Computed values

Al₂NP in Pmn2₁ by sX-LDA => volume 14 Å³/atom
Mo₄RhPt in F4̄3m by PET-OMat-S (machine-learned potential) => volume 16 Å³/atom
BSeS in P-1 by HSE06+D3 => volume 25 Å³/atom
TaGe in Cmmm by MS2 => volume 19 Å³/atom
Au₂Ag₆P in Immm by DFT-r2SCAN => volume 17 Å³/atom
V₂Se in P4/nmm, under uniaxial strain of +0.8% in the [001] direction by rev-vdW-DF2 => volume 16 Å³/atom
bismuth niobate (BiNbO₄) in Cmc2₁, under uniaxial strain of -1% in the [100] direction by DFT-HSE06 => volume 14 Å³/atom [observed: unstrained BiNbO4 (P-1): volume = 13.55 Å³/atom (diffraction)]
YCd₂Al₂ in I4/mmm by DFT (LDA) => volume 21 Å³/atom
Cs2Li4UO6 in P-3m1 by DFT-r2SCAN => volume 15 Å³/atom
WMn₂ in Fd3̄m by MS2 => volume 12 Å³/atom
VRuCoSi₃ in Pmm2 by DFT-r2SCAN => volume 14 Å³/atom
CoRuP₂ in P2₁/m, under uniaxial strain of +1% in the [010] direction by MACE-MPA-0 (machine-learned potential) => volume 13 Å³/atom
Fe3Co2Al3 in R3m, at 6 GPa by MACE-MPA-0 (machine-learned potential) => volume 11 Å³/atom
AuSnSb in P2₁3, (001)-plane biaxial strain: +2% by DFT-r2SCAN => volume 26 Å³/atom
LuSiNO₂ in Imma by DFT-PBEsol => volume 9 Å³/atom
Ge₄Si₇C in P3m1, (0001)-plane biaxial strain: +1.5% by DFT (LDA) => volume 19 Å³/atom
Ti3Al in P63/mmc, -2.4% biaxial strain in the (10-10) plane by r2SCAN-L => volume 16 Å³/atom [observed: unstrained Ti3Al (P63/mmc): volume = 16.72 Å³/atom (300 K, diffraction)]
Ti₃MoAl₂ in P3̄m1, under uniaxial strain of -1.5% in the [0001] direction by DFT-r2SCAN => volume 16 Å³/atom
Fe₄CoIn₂ in R3̄m by MACE-MPA-0 (machine-learned potential) => volume 14 Å³/atom
C₆H₃I₃ in P2₁2₁2₁, pressurized to 4.5 GPa by rVV10 => volume 15 Å³/atom [observed: C6H3I3 (P212121) at ambient pressure: volume = 18.62 Å³/atom (161 K, diffraction)]
GeO2 in P21/c by DFT-PBEsol => volume 14 Å³/atom [observed: GeO2 (P42/mnm): volume = 9.20 Å³/atom (diffraction)]
AgPbSeF in P4/nmm, +2% biaxial strain in the (001) plane by DFT-r2SCAN => volume 21 Å³/atom
RaMoF₆ in R3̄m, (112̄0)-plane biaxial strain: +1% by DFT-r2SCAN => volume 16 Å³/atom
magnesium orthosilicate (Mg₂SiO₄) in P3̄m1 by PET-OMAD-S (machine-learned potential) => volume 10 Å³/atom [observed: Mg2SiO4 (Pnma): volume = 10.33 Å³/atom (298 K, diffraction)]
Nb₂TaIrO₈ in Imm2 by DFT-PBEsol => volume 11 Å³/atom
In₄Al₂NAs₅ in P3m1 by DFT-r2SCAN => volume 24 Å³/atom
CaCuTe₂ in P4/mmm by TPSS => volume 27 Å³/atom
LuVPO in Pmma, (100)-plane biaxial strain: +2% by MACE-MPA-0+D3(BJ) (machine-learned potential) => volume 17 Å³/atom
rhombohedral silver bismuth selenide in R3̄m, pressurized to 6 GPa by r2SCAN+rVV10 => volume 23 Å³/atom [observed: AgBiSe2 (R-3m) at ambient pressure: volume = 24.77 Å³/atom (diffraction)]
Ti₂WCr₃ in P4/mmm by MACE-MPA-0 (machine-learned potential) => volume 14 Å³/atom
C₇H₃F₂As in P2₁/m by PET-MAD-S 1.6+D3(BJ) (machine-learned potential) (remark: doubtful: it relaxed to a cell whose proportions differ from the given one's by over 8%) => volume 13 Å³/atom
Se₂S in P2₁ by HSE06+D3 => volume 30 Å³/atom